Calculated properties

## chalcostibite CuSbS₂
optB86b-vdW results
V/N: 20.7 Å^3/atom
observed: volume = 20.70 Å³/atom (diffraction)

## K₃CdB₅O₁₀ [P2₁/c]
DFT-r2SCAN results
V/N: 13.5 Å^3/atom
observed: volume = 13.75 Å³/atom (296 K, diffraction)

## K₃B₆O₁₀Br [R3m], geometry optimized with r2SCAN
CAM-B3LYP results
computed minimum direct band gap: 9.58 eV

## half-Heusler TiCoSn
DFT-r2SCAN results
lattice parameter along the a axis: 5.933 angstrom
observed: a = 5.997 Å (diffraction)

## Ti₃SiC₂ MAX phase
DFT-PBE results
rigidity modulus μ of the isotropic aggregate: 140 GPa
effective isotropic Young modulus Y: 334 GPa
ν (polycrystalline): 0.198
elastic stiffness coefficient c11: 364 GPa
elastic stiffness coefficient c12: 89.6 GPa
elastic stiffness coefficient c13: 101 GPa
observed: shear modulus = 133 GPa (approximate), Young's modulus = 343 GPa (300 K, resonant ultrasound spectroscopy), Poisson's ratio = 0.2 (polycrystal)

## D023 HfAl3 [I4/mmm]
r2SCAN0 results
heat of formation: -0.49 eV atom⁻¹
observed: formation enthalpy = -148 kJ/mol (give or take 0.021, at 300 K, by direct drop calorimetry)

## wurtzite ZnO [P63mc]
LAK results
lattice parameter along the a axis: 3.273 angstrom
unit-cell edge length c: 5.279 angstrom
observed: a = 3.249, c = 5.207 Å (wurtzite, 298 K, natural zincite)

## B2 TlBr
r2SCAN0 results
heat of formation: -1.02 eV atom⁻¹
observed: formation enthalpy = -41.5 kcal/mol (298 K)

## ZnTa₂O₆ [P4₂/mnm]
revPBE results
electronic contribution to the dielectric constant: 5.52

## inyoite (CaB₃O₃(OH)₅·4H₂O)
DFT-r2SCAN results
lattice parameter along the a axis: 8.342 angstrom
length of lattice vector b: 11.373 angstrom
unit-cell edge length c: 10.936 angstrom
β angle: 112.77 deg

## YbPO₄ [I4₁/amd]
PBE+D3 results
spin moment per Yb atom: 0.82 μ_B

## half-Heusler TiCoSb
vdW-DF2 results
bulk modulus K: 114 GPa

## NaCl-type TmTe, 4f in valence
r2SCAN+rVV10 results
remark: without LO-TO splitting
top zone-centre optical mode: 134 1/cm
observed: zone-centre TO phonon = 115 cm⁻¹ (IR reflectivity)

## tarapacaite (K₂CrO₄)
r2SCAN+rVV10 results
heat of formation: -2.18 eV atom⁻¹
observed: formation enthalpy = -1403.7 kJ/mol (298 K)

## NaCl-type CsH
rVV10 results
rigidity modulus μ of the isotropic aggregate: 7.63 GPa
effective isotropic Young modulus Y: 18.8 GPa
ν (polycrystalline): 0.230
elastic stiffness coefficient c11: 30.0 GPa
elastic stiffness coefficient c12: 2.4 GPa
elastic stiffness coefficient c13: 2.4 GPa

## cubic perovskite EuTiO₃
optB88-vdW results
computed energy band gap: 0.00 eV

## Tl2Te [C2/c]
PBE0 results
heat of formation: -0.36 eV atom⁻¹
observed: formation enthalpy = -80.3 kJ/mol (298 K)

## sanbornite (BaSi₂O₅)
r2SCAN+rVV10 results
crystal cohesive energy: 6.48 eV atom⁻¹

## Cs₂AgBiBr₆ [Fm3̄m]
r2SCAN+D3 results
heat of formation: -1.30 eV atom⁻¹

## marcasite FeTe2 [Pnnm]
MS2 results
V/N: 20.8 Å^3/atom
observed: volume = 21.44 Å³/atom (diffraction)

## B2 TiCo [Pm3̄m]
revPBE results
lattice parameter along the a axis: 3.006 angstrom
observed: a = 2.995 Å (CsCl type)

## cubic Na₂WO₄
revTPSS results
heat of formation: -2.10 eV atom⁻¹
observed: formation enthalpy = -1545 kJ/mol (reaction calorimetry)

## Bi₄Ge₃O₁₂ [I4̄3d]
HSE06+D3 results
rigidity modulus μ of the isotropic aggregate: 48.0 GPa
effective isotropic Young modulus Y: 115 GPa
ν (polycrystalline): 0.192
elastic stiffness coefficient c11: 130 GPa
elastic stiffness coefficient c12: 28.0 GPa
elastic stiffness coefficient c13: 28.0 GPa
observed: C11 = 115.8 GPa (single crystal, 298 K), C12 = 27 GPa (single crystal, 298 K)

## Tl2O3 [Ia-3]
vdW-DF2 results
lattice parameter along the a axis: 11.016 angstrom
observed: a = 10.543 Å (avicennite, diffraction)

## SrGa₂S₄ [Fddd]
r2SCAN+rVV10 results
ε(0): 8.6
observed: static permittivity = 14 (orthorhombic)

## Pb₇O₄(BO₃)Br₃ [C2/c]
rVV10 results
V/N: 22.1 Å^3/atom
observed: volume = 21.17 Å³/atom (293 K, diffraction)

## FeB-type HfSi [Pnma]
DFT (LDA) results
heat of formation: -0.91 eV atom⁻¹
observed: formation enthalpy = -34 kcal/mol, or -0.737 eV/atom (298 K, listed as formation energy)

## HgCr₂S₄ [Fd3̄m]
DFT-HSE06 results
frequency of the highest optical mode at Γ with LO–TO splitting: 387 1/cm

## modified-fluorite RuO₂
DFT-r2SCAN results
lattice parameter along the a axis: 4.848 angstrom
observed: a = 4.859 Å (time-of-flight neutron powder diffraction)

## Ba₂ZnV₂O₈ [P2₁/c]
r2SCANh results
computed energy band gap: 4.87 eV

## ilmenite FeTiO₃
vdW-DF-cx, under hydrostatic pressure results
bulk modulus K: 199 GPa
observed: bulk modulus = 177 GPa (high-pressure X-ray diffraction)

## B1 RbBr
BLYP results
lattice parameter along the a axis: 7.152 angstrom
observed: a = 6.855 Å (rock-salt)